SiGe2N4 (P21/m) was studied in r2SCAN, where its theoretical lowest direct band-gap energy E_dir equals 3.476 eV.
Within RPBE+D3, Na (P63/mmc) is found to have a cell volume per atom of 38.2 A^3/atom. In the lab, Na (P63/mmc) shows a volume of 37.81 Å³/atom (5 K, diffraction).
Within PET-OMat-S (machine-learned potential), In2Ga2NAs3 (R3m) is found to have an elastic constant C44 of 28.35 GPa, a Poisson's ratio (Voigt–Reuss–Hill average) of 0.279, an empirical-model Hv of 4.903 GPa, a vL (polycrystal) of 4.404 km/s, a transverse acoustic velocity vT in polycrystalline form of 2.439 km/s and an elastic-constant Debye temperature TD of 284.0 K.
Within PET-OMat-S (machine-learned potential), Cs2FeAsI (Ima2) (remark: doubtful: it relaxed to a cell whose proportions differ from the given one's by over 8%; without LO-TO splitting) is found to have a maximum zone-center phonon frequency (no LO-TO splitting) of 256 cm-1.